Calculated properties

Formula	Symmetry	Case	Theory	Remark	Result	observed
Al₅Co₂Ru₃	P2/m, no. 10	+0.5% uniaxial strain along [100]	DFT (PBE)	-	a-axis lattice constant 6.613 angstrom; b 2.959 angstrom; lattice parameter c 6.580 angstrom; ρ 7.171 g/cc; average nearest-neighbour interatomic distance 2.528 angstrom; minimum first-shell coordination distance d_min of Al 2.507 angstrom	-
Al₂Mg₃O₆	R3m, no. 160	at 4 GPa	DFT (PBEsol)	-	a-axis lattice constant 3.123 angstrom; lattice parameter c 40.09 angstrom; ρ 3.278 g/cc; average nearest-neighbour interatomic distance 1.905 angstrom; minimum first-shell coordination distance d_min of Mg 1.910 angstrom; longest Mg–X distance (X = first-shell neighbor) 1.956 angstrom	-
CdMgO₃Zn	P2₁, no. 4	-3% biaxial strain in the (001) plane	r2SCAN meta-GGA	-	a-axis lattice constant 3.264 angstrom; b 5.406 angstrom; lattice parameter c 8.882 angstrom; ρ 5.392 g/cc; average nearest-neighbour interatomic distance 1.987 angstrom; minimum first-shell coordination distance d_min of Mg 1.922 angstrom	-
Ge₂SbScTe₅	P3m1, no. 156	-1.6% biaxial strain in the (0001) plane	rVV10	-	a-axis lattice constant 4.216 angstrom; lattice parameter c 17.51 angstrom; ρ 5.855 g/cc; average nearest-neighbour interatomic distance 2.946 angstrom; minimum first-shell coordination distance d_min of Te 2.909 angstrom; longest Te–X distance (X = first-shell neighbor) 3.161 angstrom	-
Ti3IrSi4	Pm	-1% uniaxial strain along [001]	DFT (PBEsol)	-	a-axis lattice constant 4.908 angstrom; b 3.779 angstrom; lattice parameter c 6.076 angstrom; ρ 6.607 g/cc; average nearest-neighbour interatomic distance 2.476 angstrom; minimum first-shell coordination distance d_min of Si 2.426 angstrom	-
Mn2Sb	P4/nmm	-	DFT (PBEsol)	not the ground state	a-axis lattice constant 3.866 angstrom; ρ 8.250 g/cc; minimum first-shell coordination distance d_min of Sb 2.651 angstrom; longest Sb–X distance (X = first-shell neighbor) 2.734 angstrom	a = 4.078, c = 6.557 Å (tetragonal Cu2Sb-type), density 7 g/cm³
MoSe₃TeW	P3m1, no. 156	-	PBE+D3(BJ)	-	a-axis lattice constant 3.333 angstrom; lattice parameter c 26.00 angstrom; ρ 8.556 g/cc; average nearest-neighbour interatomic distance 2.567 angstrom	-
BiO₂ (bismuth dioxide)	P4₂/mnm, no. 136	-	r2SCAN meta-GGA	-	a-axis lattice constant 5.111 angstrom; lattice parameter c 3.540 angstrom; ρ 8.656 g/cc; average nearest-neighbour interatomic distance 2.223 angstrom; minimum first-shell coordination distance d_min of Bi 2.223 angstrom; longest Bi–X distance (X = first-shell neighbor) 2.251 angstrom	-